DFT results

rigid-ion Morse (force field) predicts that Ba2TiSnO6 (barium titanium tin oxide) (space group Pmm2) (remark: doubtful) has a volume of 13.4 Å3/atom. PET-OMat-S (machine-learned potential) gives P2TeO8 (space group Pnnm) a volume of 12.9 Å3/atom. In the lab, VN (Fm-3m) shows a volume of 8.79 Å³/atom (diffraction). DFT-r2SCAN predicts that WC-type vanadium nitride has a volume of 8.6 Å3/atom. PET-OMat-S (machine-learned potential) predicts that Zn5S4Se (space group R3m) (-2% uniaxial strain along [0001]) has a volume of 20.6 Å3/atom. DFT-PBEsol gives Ta5HfN6 (tantalum hafnium nitride) (space group P-62m) a volume of 11.4 Å3/atom. DFT-PBE predicts that PbSi3C2Ge2 (space group Cmm2) (-1% uniaxial strain along [001]) has a volume of 17.3 Å3/atom. DFT-PBE predicts that V4InC3 (vanadium indium carbide) (space group P63/mmc) has a volume of 11.2 Å3/atom. revPBE predicts that IrNi2CuAl2 (space group P-4m2) has a volume of 15.6 Å3/atom.